* Sn3MoTe8 (P3m1): mTASK (remark: doubtful) net moment 0.19 μB per atom
* Cu3Pd2Ni2Re (P4mm): PBEsol+SOC net moment 0.12 μB per atom
* Al3Mn2Os (P4/mmm): WC net moment 0.71 μB per atom
* Ba3V2O7 (I4/mmm), spins alternating (100) planes: DFT (r2SCAN) net moment 0.00 μB per atom
* C6H6Cl6FeO9Ru2 (P-1), at 1.5 GPa: rVV10 net moment 0.13 μB per atom
* Cs2IrF6 (Fm-3m), +3% biaxial strain in the (111) plane, other dimensions held: vdW-DF-C09 net moment 0.11 μB per atom
* AlPtCoZr (F-43m), with the lattice vectors of TiCoPtAl: BLYP net moment 0.28 μB per atom
* Ni3Co3PtMn (Amm2), +0.5% isotropic strain within the (010) plane: DFT (PBEsol) net moment 1.26 μB per atom
* Al4Ni2CoIr (Cm): DFT (PBEsol) net moment 0.03 μB per atom
* Al4CoFeO8 (F-43m): revTPSS (remark: not the ground state) net moment 0.50 μB per atom
* Co3Pt5 (Pmm2), on the lattice of Co3Ni5: DFT (PBEsol) net moment 0.70 μB per atom
* Fe4CrV5 (P4/mmm): DFT (r2SCAN) (remark: doubtful) net moment 0.27 μB per atom
* IrSmCa2 (Cmcm): hybrid DFT (HSE06) net moment 1.56 μB per atom
* RhNiAgCl6 (P-31m): r²SCAN+rVV10 net moment 0.22 μB per atom
* AuCu3-type In3Tm: HISS net moment 0.25 μB per atom
* K2FeFCl4 (P4/mmm): hybrid DFT (HSE06) (remark: not the ground state) net moment 0.62 μB per atom
* ZnFeLa2O6 (R-3): DFT (r2SCAN) net moment 0.40 μB per atom
* CrIr3 (Pm-3m): TPSS net moment 0.30 μB per atom
* CeRbS2 (R-3m), under +6.75% shear between [11-20] and [0001]: B3PW91 net moment 0.25 μB per atom
* Al4PtNiCo10 (Imm2): SOGGA net moment 0.81 μB per atom
* Ni3RuCu3Mo (Amm2): DFT (r2SCAN) net moment 0.29 μB per atom
* AlVNb2O8 (Cm), spins alternating (010) planes: hybrid DFT (HSE06) net moment 0.00 μB per atom
* vanadium(III) chloride (VCl3) (C2/m): r²SCAN+D3(BJ)+SOC net moment 0.50 μB per atom
* Ga5RuU (P4/mmm), under +2.4% shear between [110] and [001]: hybrid DFT (HSE06) (remark: not the ground state) net moment 0.26 μB per atom
* Al2MnGeO6 (R3): HISS net moment 0.50 μB per atom
* LaCuNb2O7Cl (P4/mmm): TPSS net moment 0.00 μB per atom
* Cu2USi2 (I4/mmm): hybrid DFT (HSE06) net moment 0.55 μB per atom [expt.: net moment 0.35 μB/atom (at 2 K, by magnetisation measurements, on a single crystal)]
* Co2Au2TeO6 (C2/m): OFR2 net moment 0.55 μB per atom
* Ni5Mn (P-62m), -1.5% isotropic strain within the (0001) plane: hybrid DFT (HSE06) net moment 1.31 μB per atom
* Cr2AgCu (P4/mmm): DFT (r2SCAN) net moment 0.00 μB per atom
* Au5VAs (P4/mmm), with the lattice vectors of VPd5As: DFT (LDA) net moment 0.30 μB per atom
* IrHgF6 (R-3): DFT (LDA) (remark: doubtful: the smearing may have much effect on the result) net moment 0.11 μB per atom